beta-Li$_{3}$Sb, -0.8% biaxial strain parallel to (001); MS2; m$_{e}$*: 0.36 m_e
rhombohedral CNNaO (space group R3m), under an applied pressure of 7.5 GPa; GGA-PBEsol; m$_{e}$*: 0.61 m_e
fluorite CaF$_{2}$, under an applied pressure of 8 GPa; PET-OMAD-S (machine-learned potential) (remark: without LO-TO splitting); highest phonon wavenumber at q = 0 (without LO–TO splitting): 360 cm-1 [experiment: CaF2 (fluorite, Fm-3m) at ambient pressure: highest zone-centre phonon = 323 cm⁻¹ (single crystal, 300 K, Raman spectroscopy)]
tetragonal N$_{3}$Rb (space group P4/mmm), -1.5% biaxial strain parallel to (100); GGA-PBEsol; cell volume per atom: 18.8 Å³ per atom
cubic Laves phase HfW$_{2}$, under uniaxial strain of +1% in the [111] direction, other dimensions fixed; GGA-PBEsol; bulk resistivity at room temperature: 11.3 μΩ cm
tetragonal Ni$_{2}$Si$_{2}$Y (space group I4/mmm); GGA-PBE; density of states within about 0.2 eV of the Fermi energy: 0.632 states/eV per atom
cubic Cl$_{2}$Ti (space group Fm-3m); GGA-PBEsol; cell volume per atom: 19.1 Å³ per atom
cubic B$_{6}$Y (space group Pm-3m), +1.5% biaxial strain parallel to (001); r²SCAN; crystal density: 3.631 g/cm³; average nearest-neighbor distance ⟨d$_{NN}$⟩: 1.842 angstrom; shortest Y nearest-neighbour distance: 3.026 angstrom; longest Y bond length in the first coordination shell: 3.046 angstrom; strain component in the direction normal to (001): -0.182 % [experiment: unstrained B6Y (cubic, Pm-3m): density = 3.72 g/cm³ (theoretical density)]
β-CuPd; GGA-PBE (remark: doubtful); density of states within about 0.2 eV of the Fermi energy: 0.686 states/eV per atom
antiperovskite BiCa$_{3}$N (space group Pm-3m); GGA-PBEsol; lattice parameter a: 4.849 angstrom; crystal density: 4.999 g/cm³; average nearest-neighbor distance ⟨d$_{NN}$⟩: 2.625 angstrom; mean interatomic distance between calcium and its 2 nearest neighbouring atoms: 2.425 angstrom [experiment: a = 4.888 Å (cubic Pm3m anti-perovskite, 305 K)]
rock-salt LaS (space group Fm-3m), under an applied pressure of 1 GPa; GGA-PBEsol; e-ph coupling constant: 0.343; electron mean free path at 300 K: 8.338 nm
InP; GW (G0W0 from PBE); computed minimum direct band gap: 1.169 eV [experiment: band gap = 1.3 eV (sphalerite)]